Simulation summary

Within DFT (PBEsol), CaCo<sub>3</sub>SnGe (P-6m2, #187) is found to have a volume of 15.7 Å³/atom. ordered Ti<sub>2</sub>Ni<sub>2</sub>InSb<sub>0.5</sub>As<sub>0.5</sub> (I-4, #82) was studied in DFT (PBEsol), where its volume equals 16.3 Å³/atom. TiMoAu (P4/nmm, #129) was studied in SCAN, where its volume equals 16.0 Å³/atom. CsZnTlCl<sub>4</sub> (I4mm, #107) was studied in r2SCAN+SOC, where its volume equals 29.9 Å³/atom. Cu2SnS3 (Cmc21) was studied in MS0, where its volume equals 20.1 Å³/atom. Measurements on Cu2SnS3 (Cc) find a volume of 20.11 Å³/atom (diffraction). CsSnI3 (I4/mcm) was studied in DFT (r2SCAN), where its volume equals 47.5 Å³/atom. Experimentally, CsSnI3 (Pnma) has a volume of 43.59 Å³/atom (300 K, diffraction). BeHgZnSe3 (Imm2) was studied in DFT-LDA, where its volume equals 21.8 Å³/atom. Within PET-MAD-S 1.6 (machine-learned potential), YAuIn (P-62m) is found to have a volume of 22.8 Å³/atom. Experiment gives it a volume of 22.24 Å³/atom (diffraction). TiWVC<sub>3</sub> (P3m1, #156) ((10-10) plane strained biaxially by -0.5%) was studied in DFT (PBEsol), where its volume equals 9.5 Å³/atom. HfW<sub>4</sub>Se<sub>10</sub> (P-3m1, #164) was studied in rVV10, where its volume equals 22.1 Å³/atom. In2Ga2PSb3 (Cm) was studied in DFT (r2SCAN), where its volume equals 29.5 Å³/atom. Within rigid-ion Morse (force field), barium oxide (F-43m, #216) is found to have a volume of 28.6 Å³/atom. Within DFT (PBEsol), MgHg2Se2Te (Imm2) is found to have a volume of 29.9 Å³/atom. Nb<sub>2</sub>CdCl<sub>6</sub> (C2/m, #12) was studied in DFT-LDA, where its volume equals 19.7 Å³/atom. Within vdW-DF-cx, ScAl<sub>2</sub> (P6<sub>3</sub>/mmc, #194) is found to have a volume of 17.9 Å³/atom. HfNb<sub>2</sub>Si<sub>2</sub>C<sub>5</sub> (P3m1, #156) was studied in hybrid DFT (HSE06), where its volume equals 12.9 Å³/atom. La<sub>2</sub>GaAl<sub>2</sub>Ge (Amm2, #38) was studied in r2SCAN+SOC, where its volume equals 24.1 Å³/atom. Within PET-OMAD-S (machine-learned potential), chalcopyrite CuBS<sub>2</sub> is found to have a volume of 13.8 Å³/atom. Within PET-MAD-S 1.6 (machine-learned potential), Na3HgF6 (R3) (at 8 GPa) is found to have a volume of 12.3 Å³/atom. Within HSE12, ordered In<sub>0.75</sub>Ga<sub>0.25</sub>Sb<sub>0.25</sub>As<sub>0.75</sub> (Amm2, #38) is found to have a volume of 28.3 Å³/atom. Cd<sub>3</sub>Be<sub>2</sub>S<sub>4</sub>Se (R3m, #160) was studied in DFT (PBEsol), where its volume equals 20.8 Å³/atom. IrNiCuAl (F-43m, #216) was studied in N12, where its volume equals 12.3 Å³/atom. Within DFT-LDA, molybdenum (Im-3m, #229) (ε_[110] = +0.5%, uniaxial) is found to have a volume of 15.1 Å³/atom. Experimentally, unstrained Mo (Im-3m) has a volume of 15.57 Å³/atom (diffraction). Sn<sub>7</sub>C<sub>3</sub> (Imm2, #44) was studied in SG4, where its volume equals 21.9 Å³/atom. Within Stillinger-Weber (force field), ZnS (P3m1) (+2% biaxial strain in the (10-10) plane) is found to have a volume of 20.1 Å³/atom. In the lab, unstrained ZnS (P63mc) shows a volume of 19.81 Å³/atom (diffraction). V2TiSiC4 (P3m1) (+0.75% uniaxial strain along [0001]) was studied in MS-PBEl, where its volume equals 11.7 Å³/atom. RuNi<sub>2</sub>AgAl<sub>4</sub> (P4/mmm, #123) was studied in DFT (PBEsol), where its volume equals 13.1 Å³/atom. Sr<sub>2</sub>YAgSe<sub>4</sub> (P2/m, #10) was studied in SevenNet-l3i5 (machine-learned potential), where its volume equals 27.7 Å³/atom. Ti2NbWN2 (P4mm) was studied in DFT (r2SCAN), where its volume equals 12.3 Å³/atom. Nb<sub>2</sub>CSe<sub>2</sub> (R-3m, #166) was studied in SCAN+rVV10, where its volume equals 17.5 Å³/atom. TaMo2N3 (Amm2) was studied in DFT (r2SCAN), where its volume equals 10.3 Å³/atom. Ba<sub>2</sub>Y<sub>2</sub>O<sub>5</sub> (C2/m, #12) was studied in DFT (PBEsol), where its volume equals 16.9 Å³/atom.